DFT results

- KMgZn3AsO3 [Amm2, no. 38]: LDA (remark: doubtful: it includes the strain energy of another functional's geometry) enthalpy of formation -1.3 eV atom⁻¹
- ZnZrO3 [R3c], (11-20) surface, 5.3 Å film: GGA-PBEsol CBM depth below vacuum 3.7 eV
- Cd4Mg3HgS4Se4 [P3m1]: GGA-PBEsol me* 0.13 m_e
- W12TaMo [P-1]: GFN1-xTB (tight binding) bulk modulus 292 GPa
- TiNbAl6 [Cmmm]: PBEsol+SOC electronic density of states near the Fermi level (within about 0.4 eV) 0.329 states/eV per atom
- hexagonal lanthanum oxide: HSE06@PBE computed minimum direct band gap 5.903 eV; vs measured: La2O3 (C-form, Ia-3): optical gap 5.6 eV (film, onset of strong absorption, UV absorption edge)
- GaAl3N4 [Pmc2_1, no. 26], substitutional Sc impurity at the Al site (Sc_Al) (site 1 of 3), 1/12 substitution: PBEsol0 computed max. energy gap near EF 5.374 eV, computed HOMO-LUMO gap 5.374 eV; vs measured: Al0.75Ga0.25N (alloy, wurtzite, P63mc): band gap 5.25 eV (film, 300 K, deep-UV photoluminescence)
- tungsten disulfide (WS2) [P6_3/mmc, no. 194], nanosheet, layer count 2: HSE computed minimum direct band gap 2.401 eV; vs measured: bulk WS2 (P63/mmc): smallest direct gap 1.97 eV (spectroscopic ellipsometry)
- Ta2O5 [Cmmm], neutral O vacancy (site 1 of 3), 28-atom cell: LDA (remark: doubtful: the moment doesn't fit the electron count, so bands are partly filled on this k-mesh) total spin magnetic moment of the cell 1.183 μ_B, largest local magnetic moment (spin contribution) 0.103 μ_B
- Ti7WC4 [R3m], Cl substituting for C (next to 6 Ti), 1 in 8: PET-MAD-S 1.6 (machine-learned potential) energy of substitution 1.7 eV
- FeCoNi [I4mm], (100) surface, 4.9 Å film: GGA-PBEsol electronic density of states near the Fermi level (within about 0.2 eV) 1.234 states/eV per atom, spin polarization near the Fermi level -70.23 %, largest local magnetic moment (spin contribution) 2.810 μ_B
- AlInGa2Sb3As [Pm, no. 6]: r²SCAN mean atomic volume 29 Å^3/atom
- C15 YFe2 [Fd-3m], Zr substituting for Y, 1 in 8: GGA-PBE electronic density of states near the Fermi level (within about 0.4 eV) 0.927 states/eV per atom, spin polarization near the Fermi level -21.06 %, total spin magnetic moment of the cell 25.5 μ_B, largest local magnetic moment (spin contribution) 1.950 μ_B
- rocksalt silver chloride [Fm-3m, no. 225], substitutional Cd impurity at the Ag site (Cd_Ag), 1/16 substitution: SevenNet-0 (machine-learned potential) energy of substitution -1.1 eV
- Hg4SeS3 [P-43m, no. 215]: GGA-PBEsol mean atomic volume 26 Å^3/atom
- BaSrSi4 (100) surface [I-4m2, no. 119], film 9.0 angstroms in thickness: vdW-DF-cx (remark: doubtful: it includes the strain energy of another functional's geometry) γ_surf 1.0 J m⁻²